Computed values

sodium iodide [Fm3̄m, No. 225], -1.5% [111] uniaxial strain
functional: HSEsol
theoretical band gap: 4.59 eV
experiment: unstrained NaI (Fm-3m): band gap 5.8 eV

SrZrPt4 [F-43m]
functional: rSCAN
density of states within about 0.2 eV of the Fermi level: 0.418 states/eV per atom

GeSi₇ [R3, No. 146], (0001) biaxial strain, ε = +1.6%
functional: GGA-PBEsol
lattice constant a: 9.545 Å
lattice constant c: 5.689 Å
density: 2.988 g/cm³
mean distance to the nearest neighbour: 2.358 Å
shortest distance from Si to its first shell of neighbours: 2.342 Å
longest distance from Si to its first shell of neighbours: 2.448 Å

Ti₂ZrN₃ [I4/mmm, No. 139]
functional: PET-OMat-S (machine-learned potential)
volume: 10.6 Å³/atom

InGaS₂ [P6̄m2, No. 187], -3% [0001] uniaxial strain
functional: PBE+D3(BJ)
lattice constant a: 3.742 Å
lattice constant c: 15.37 Å
density: 4.433 g/cm³
mean distance to the nearest neighbour: 2.440 Å
shortest distance from S to its first shell of neighbours: 2.382 Å
longest distance from S to its first shell of neighbours: 2.498 Å

MgZnSi₂O₆ [R3, No. 146]
functional: r2SCAN meta-GGA
electron effective mass: 0.40 m_e

L12 Ni₃Fe [Pm3̄m, No. 221], (001) biaxial strain, ε = +1.2%
functional: GGA-PBEsol
density: 8.995 g/cm³
mean distance to the nearest neighbour: 2.464 Å
shortest distance from Fe to its first shell of neighbours: 2.464 Å
longest distance from Fe to its first shell of neighbours: 2.495 Å
strain normal to the (001) plane: -1.355 %

ZrRuN₂ [R3̄m, No. 166], -1.5% [112̄0] uniaxial strain
functional: GGA-PBEsol
energy relative to the unstrained cell: 3.608 meV/atom
uniaxial stress, positive in tension: -7.322 GPa

CaF2-type cobalt disilicide
functional: r2SCAN meta-GGA
volume: 12.5 Å³/atom
experiment: volume 12.87 Å³/atom (diffraction)

LiCuCl₂ [R3̄m, No. 166]
functional: GGA-PBE
mean electronic relative permittivity: 4.072
long-wavelength refractive index (mean over directions): 2.018

Li₂F [P3̄m1, No. 164]
functional: GGA-PBEsol
density of states within about 0.2 eV of the Fermi level: 0.135 states/eV per atom

rutile TiO2 [P42/mnm], +1% uniaxial strain along [001]
functional: HSE06 hybrid DFT
theoretical band gap: 3.30 eV
experiment: unstrained TiO2 (rutile, P42/mnm): band gap 3.1 eV (nominal reported gap)

Ga₃AlAsSb₃ [R3m, No. 160]
functional: PET-MAD-S 1.6+D3(BJ) (machine-learned potential)
remark: without LO-TO splitting
highest zone-center phonon: 339 cm-1

KBiO2 [R-3m]
functional: PBE+D4
remark: without LO-TO splitting
highest zone-center phonon: 395 cm-1

titanium nitride [P6̄m2, No. 187], using the WN cell parameters
functional: GGA-PBEsol
theoretical band gap: 0.00 eV
experiment: unstrained TiN (rock-salt (B1), Fm-3m): band gap 0 eV (a metal, no gap)

Y₃CF₅ [P6̄2m, No. 189]
functional: RPBE
theoretical band gap: 1.31 eV

B2 cobalt aluminide, +1% (110) biaxial strain, out-of-plane dimension fixed
functional: PET-MAD-S 1.6 (machine-learned potential)
energy relative to the unstrained cell: 2.770 meV/atom
mean in-plane stress, positive in tension: 3.895 GPa

Ba₃LuCrO₆ [R3̄c, No. 167]
functional: r2SCAN meta-GGA
magnetic moment: 0.00 μB/atom

ZrHfMn [Imma, No. 74]
functional: SevenNet-0 (machine-learned potential)
volume: 18.5 Å³/atom

germanium
functional: PBE+D3(BJ)
bulk modulus: 63 GPa
experiment: bulk modulus 75 GPa (diamond, single crystal, adiabatic)

TaNbO₄ [P3̄m1, No. 164]
functional: PBE+D3(BJ)
density: 7.444 g/cm³
mean distance to the nearest neighbour: 2.076 Å
lattice constant a: 3.039 Å
lattice constant c: 18.84 Å
mean distance from the O site to its 3 nearest neighbours: 2.076 Å

CoNiGe2 [Pmc21], +1% biaxial strain in the (100) plane
functional: GGA-PBE
theoretical band gap: 0.00 eV

InTe [P63/mmc]
functional: PET-OMAD-S+D3(BJ) (machine-learned potential)
volume: 32.9 Å³/atom
experiment: InTe (Fm-3m): volume 29.22 Å³/atom (diffraction)

RuIrNiCu [Pmm2, No. 25], ε = -1.5% along [100], all other strain components zero
functional: GGA-PBE
density of states within about 0.2 eV of the Fermi level: 1.001 states/eV per atom
mean Fermi velocity: 3.023 10⁵ m/s
energy relative to the unstrained cell: 4.750 meV/atom